Task: estimate the optB86b-vdW result for RbVN2 in I-42d.
Answer: electron effective mass 0.37 m_e

Q: What does vdW-DF-C09 give for a (101)-oriented Nb4CoAs surface in P4/mcc, No. 124 (film 7.8 angstroms in thickness) (remark: doubtful: it includes the strain energy of another functional's geometry)?
A: The surface energy is 2.56 J/m2.

Q: What does r2SCAN give for Te substituting for Br in Rb2CuAuCl2Br4 in I4/mmm (1 in 12)?
A: The net spin moment of the cell is 1 μB and the largest spin moment on one atom is 0.474 μB.

Task: estimate the rVV10 result for NbWSSe3 in Pmn21, No. 31.
Answer: formation energy -0.73 eV/atom

Task: estimate the MACE-MPA-0+D3(BJ) (machine-learned potential) result for HfZrTi2S8 in C2/m, No. 12.
Answer: shear modulus (Hill average) 25.77 GPa, Young's modulus (Hill average) 64.66 GPa and Poisson's ratio (Hill average) 0.255

Task: estimate the r²SCAN+D3(BJ)-ATM result for the V_{Zn}⁰ defect (site 4 of 4) in ordered Mg0.125Zn0.875O in C2, No. 5 (periodic cell with 32 atoms).
Answer: net spin moment of the cell 2 μB and largest spin moment on one atom 0.314 μB

Q: What does HSE06 give for La3Mn4Sn4 in Immm, No. 71 (remark: not the ground state)?
A: The density of states within about 0.4 eV of the Fermi level is 0.470 states/eV per atom, the spin polarisation near the Fermi level is -58.78 % and the largest spin moment on one atom is 4.415 μB.

Task: estimate the MVS result for Bi2Te2O7 in C2/m, No. 12.
Answer: hole mass (harmonic mean over directions) 1.347 m_e

Task: estimate the HSE06 result for a (100)-oriented Fr5AuBr4 surface in I4/mmm, No. 139 (film 5.2 angstroms in thickness).
Answer: surface energy 0.13 J/m2

Q: What does r²SCAN+D3(BJ) give for Hf2TiSnS8 in C2/m, No. 12 (remark: doubtful)?
A: The electron effective mass is 0.62 m_e.

Task: estimate the HSE06 result for a (110)-oriented RuPt2Ni2Al5 surface in P4mm, No. 99 (film 6.4 angstroms in thickness) (remark: doubtful).
Answer: density of states within about 0.2 eV of the Fermi level 0.323 states/eV per atom

Q: What does r²SCAN+SOC give for the Bi_{Zr} defect in Hf3Zr2CN4 in I4/mmm, No. 139 (1 out of 10) (remark: doubtful: it includes the strain energy of another functional's geometry)?
A: The substitution energy is 8.02 eV.

Task: estimate the r²SCAN+D3(BJ) result for the Cl_{S} defect in CsAcS2 in R-3m, No. 166 (1 out of 14) (remark: doubtful).
Answer: net spin moment of the cell 0.000 μB and largest spin moment on one atom 0.000 μB

Q: What does PBEsol give for Mg2HgZnS4 in I-42m?
A: The bulk modulus is 63 GPa.

Q: What does PBEsol give for the Pt_{Ga} defect in GaSb (gallium(III) antimonide) (1 out of 16) (remark: doubtful: it includes the strain energy of another functional's geometry)?
A: The substitution energy is 0.83 eV.

Task: estimate the r2SCAN result for the Ag_{W} defect in α-tungsten diphosphide (doped with 10% silver).
Answer: density of states within about 0.4 eV of the Fermi level 0.351 states/eV per atom

Task: estimate the SOGGA result for a (101)-oriented La5In3 surface in I4/mcm, No. 140 (film 13.8 angstroms in thickness).
Answer: calculated band gap 0.00 eV

Q: What does HSE06 give for a (10-11)-oriented Co2AgSn4 surface in R-3m, No. 166 (film 7.1 angstroms in thickness)?
A: The density of states within about 0.2 eV of the Fermi level is 0.458 states/eV per atom.

Q: What does r2SCAN give for bcc Fe in Im-3m?
A: The density of states within about 0.4 eV of the Fermi level is 0.754 states/eV per atom, the spin polarisation near the Fermi level is -64.24 % and the largest spin moment on one atom is 2.795 μB.
In experiments on it, the ordered moment is 2.2 μB (for Fe, neutron scattering).

Q: What does HSE06 give for a (010)-oriented ordered InAs0.25Sb0.75 surface in C2/m, No. 12 (film 4.2 angstroms in thickness) (remark: doubtful)?
A: The density of states within about 0.2 eV of the Fermi level is 0.220 states/eV per atom.

Q: What does PET-MAD-S 1.6 (machine-learned potential) give for the Ga_{Al} defect in Ba2CaPt7Al2 in C2/m, No. 12 (1 out of 6)?
A: The substitution energy is 0.68 eV.

Task: estimate the r2SCAN result for the As_{Ge}⁰ defect in Y6Ge2As3Se in P-1, No. 2 (36-atom supercell, elemental reference states).
Answer: formation energy -2.10 eV

Task: estimate the LDA result for the F_{i}⁰ defect in Mg3CdZn2Se6 in Cm, No. 8 (36-atom supercell, elemental reference states) (remark: doubtful: it includes the strain energy of another functional's geometry).
Answer: formation energy -2.85 eV

Task: estimate the r2SCAN result for B substituting for C in HfTa2AlC2 in P63/mmc (1 in 16).
Answer: density of states within about 0.4 eV of the Fermi level 0.259 states/eV per atom

Q: What does PET-OMAD-S (machine-learned potential) give for the (001) surface of RhPt8Al2 in C2/m (17.7 Å film)?
A: The surface energy is 1.95 J/m2.

Task: estimate the PBEsol result for a neutral Y interstitial in Y4InS2 in P21/m (28-atom cell, from the pure elements).
Answer: formation energy 3.38 eV

Task: estimate the HSE06 result for Cu2GaBSe2S2 in Ama2.
Answer: calculated band gap 0.56 eV

Task: estimate the r2SCAN result for the Pd_{Au} defect (site 3 of 3) in NiAu3 in I4/mmm, No. 139 (doped with 8.33% palladium) (remark: doubtful: the cells may be in different spin or electronic states, so their differences needn't come from the stated change).
Answer: lattice constant a 3.979 Å, lattice constant c 15.87 Å, mean distance from the doped site to its 12 nearest neighbours 2.798 Å and change in volume per atom -0.556 %

Task: estimate the PBEsol result for the Se_{Cl} defect in EuFCl in P4/nmm, No. 129 (1 out of 8).
Answer: net spin moment of the cell 55 μB and largest spin moment on one atom 6.705 μB

Task: estimate the PBEsol result for MgGa2GeN4 in I-42m.
Answer: formation energy -0.61 eV/atom

Q: What does HSE03 give for HfTaSi in P4/mbm, No. 127?
A: The volume is 17.2 Å³/atom.

Q: What does LDA give for Sb substituting for P (8-fold site) in La2Cu2P3 in P-1 (1 in 12) (remark: doubtful: it includes the strain energy of another functional's geometry)?
A: The substitution energy is 1.07 eV.